Calculated properties

At the MACE-MPA-0 (machine-learned potential) level, PbSi2Ge3 (space group P3m1) ((0001) in-plane biaxial strain of +2.25%, no out-of-plane cell relaxation) shows an energy relative to the unstrained cell of 9.421 meV/atom and a mean in-plane stress, positive in tension of 2.543 GPa. According to PBEsol, Y6ScAlN8 (space group P2/m) has a volume of 13.2 Å³ per atom. According to PBE+D3, α-Ga4GeO8 (+2% (010) biaxial strain) has a mean electron mass of 0.25 electron masses. At the PBE+D3(BJ) level, Pt4S4Se3Te (space group P3m1) shows a density of states within about 0.4 eV of the Fermi level of 0.545 states/eV per atom. According to LDA, BaSiSO6 (space group F-43m) has a lowest optical phonon at the zone centre (negative if imaginary) of -349.1 cm⁻¹. According to HSEsol, a sheet of GaHO2 has an ionization potential of 6.82 eV. According to PBE, MnAuSb (space group P4/nmm) (remark: doubtful: it includes the strain energy of another functional's geometry) has an energy of formation of 0.23 eV per atom. According to PBE+D3(BJ), BiAs3SeTe5 (space group Cm) (cell parameters taken from BiSb3SeTe5) has a calculated band gap of 0.00 eV. At the PET-OMat-S (machine-learned potential) level, NbSiC2 (space group P3m1) (-1.2% (11-20) biaxial strain) shows a volume of 12.3 Å³ per atom. At the WC level, a 2D form of TiVO4 (uniaxial strain of -1.5% in the sheet plane, transverse to the shortest primitive vector) shows a net moment of 0.17 μB per atom. At the PET-OMat-S (machine-learned potential) level, Pd3Nb2S8 (space group Pbam) (-2.25% (001) biaxial strain) shows a volume of 20.7 Å³ per atom. At the rev-vdW-DF2 level, Ti3VC4 (space group Pm-3m) shows an energy of formation of -0.83 eV per atom. At the PBE level, Sn3SiO8 (space group Immm) (+1.5% (001) biaxial strain) shows a volume of 11.9 Å³ per atom. According to PBEsol, AlGaO3 (space group R3c) (+2% (11-20) biaxial strain) has a static permittivity of 13.5. In experiments on Ta2O5 (Pmmm) at ambient pressure, the volume is 12.73 Å³/atom (diffraction). According to PBEsol, B-tantalum pentoxide (at a pressure of 4 GPa) has a volume of 11.6 Å³ per atom. At the PET-OMat-S (machine-learned potential) level, TaAg3 (space group Pm-3m) (uniaxial strain ε = +1.5% along [111]) shows a volume of 18.3 Å³ per atom. According to r2SCAN, CdZnMnO4 (space group P4_122) has a net moment of 0.43 μB per atom. At the revPBE level, T′-lanthanum cuprate (at a pressure of 2 GPa) (remark: doubtful) shows a density of states within about 0.2 eV of the Fermi level of 0.153 states/eV per atom. According to r2SCAN, B20 AlPt (remark: doubtful) has a density of states within about 0.2 eV of the Fermi level of 0.157 states/eV per atom. According to PBEsol, InAl5 (space group C2/m) has a volume of 17.7 Å³ per atom. In experiments on NiSb2 (Pnnm), the volume is 20.95 Å³/atom (diffraction). At the PBEsol level, NiSb2 (nickel diantimonide) (space group Pnnm) shows a volume of 20.6 Å³ per atom. At the LDA level, InGaSb2 (space group P3m1) shows a volume of 30.3 Å³ per atom. At the PET-OMat-S (machine-learned potential) level, CdAg6Cl8 (space group Fm-3m) shows an energy of formation of -0.71 eV per atom. At the RPBE level, wurtzite magnesium telluride (+4.5% (10-10) biaxial strain) shows an energy relative to the unstrained cell of 21.82 meV/atom and a mean in-plane stress, positive in tension of 2.205 GPa.